{"compound": "AgAl5S8", "space_group": "F-43m", "system": "at 12 GPa", "method": "PBE", "volume per atom [Å^3/atom]": 16.9}
{"compound": "fluorite-type NiSi₂", "system": "+3% [001] uniaxial strain", "method": "PBEsol", "remark": "without LO-TO splitting", "top zone-centre optical mode [cm⁻¹]": 340}
{"compound": "cubic PbTiO3", "space_group": "Pm-3m", "observed": "PbTiO3 (tetragonal perovskite, P4mm): Poisson's ratio = 0.2; PbTiO3 (P4mm): Debye temperature = 337 K (polycrystal, calorimetric, specific heat)", "method": "PBEsol", "VRH Poisson's ratio": 0.278, "longitudinal acoustic velocity (polycrystalline average) [km s⁻¹]": 6.210, "transverse acoustic velocity vT in polycrystalline form [km s⁻¹]": 3.442, "Debye temperature derived from elastic moduli [K]": 497.8}
{"compound": "rock-salt CaS", "space_group": "Fm3̄m", "system": "biaxial ε∥ = +1.2%, (111) plane", "observed": "unstrained CaS (Fm-3m): highest zone-centre phonon = 232 cm⁻¹ (infrared spectroscopy)", "method": "PET-OMat-S (machine-learned potential)", "remark": "without LO-TO splitting", "top zone-centre optical mode [cm⁻¹]": 209}
{"compound": "GeZrO4", "space_group": "Cmmm", "method": "HSE06", "calculated E_gap [eV]": 3.10}
{"compound": "tetragonal Cd₄O₅Zn", "space_group": "I4/mmm", "method": "r2SCAN", "remark": "doubtful", "average DOS within approximately ±0.2 eV of the Fermi level [states/eV per atom]": 0.019}
{"compound": "hexagonal CaHfMg₄", "space_group": "P6̄m2", "method": "MACE-MPA-0 (machine-learned potential)", "formation energy per atom [eV/atom]": 0.10}
{"compound": "rhombohedral AsCd₆Sb₃", "space_group": "R3̄m", "method": "r2SCAN", "D_calc [g/cm^3]": 6.258, "average nearest-neighbor distance [Å]": 2.810, "cell parameter a [Å]": 9.277, "lattice parameter c [Å]": 11.91, "average Cd-site bond length (8 nearest neighbors) [Å]": 3.114}
{"compound": "monoclinic InN₇Sc₅Y", "space_group": "Cm", "system": "+2% (001) biaxial strain, out-of-plane dimension fixed", "method": "PBE", "calculated E_gap [eV]": 0.46}
{"compound": "rhombohedral CdSe₂Te₅Zn₆", "space_group": "R3m", "method": "Stillinger-Weber (force field)", "bulk modulus B [GPa]": 60}
{"compound": "tetragonal Ag₂ClI", "space_group": "P4mm", "method": "PBE+D3(BJ)", "D_calc [g/cm^3]": 6.228, "average nearest-neighbor distance [Å]": 2.721, "cell parameter a [Å]": 4.672, "lattice parameter c [Å]": 4.618, "average Ag-site bond length (8 nearest neighbors) [Å]": 3.034}
{"compound": "trigonal Hf₃S₄Se₄Zr", "space_group": "P3m1", "system": "+2.4% (0001) biaxial strain, out-of-plane dimension fixed", "method": "PBE", "directionally averaged hole effective mass (harmonic mean) [m_0]": 0.679}
{"compound": "monoclinic BrClCoH₄O₂", "space_group": "Cm", "system": "spin polarisation off", "method": "AM05", "remark": "doubtful: it includes the strain energy of another functional's geometry", "energy relative to the ferromagnetically initialized state [meV per Co atom]": 479.0}
{"compound": "rhombohedral Al₃CrO₆", "space_group": "R3", "method": "PBE", "volume per atom [Å^3/atom]": 9.1}
{"compound": "Nb2SiN", "space_group": "P4/mmm", "system": "+1.5% shear strain between [110] and [001]", "method": "r2SCAN", "calculated E_gap [eV]": 0.00}
{"compound": "rhombohedral BaO₃Ti", "space_group": "R3m", "system": "biaxial ε∥ = +1.5%, (0001) plane", "observed": "unstrained BaO3Ti (R3m): volume = 12.84 Å³/atom (diffraction)", "method": "PET-MAD-S 1.6+D3(BJ) (machine-learned potential)", "volume per atom [Å^3/atom]": 13.2}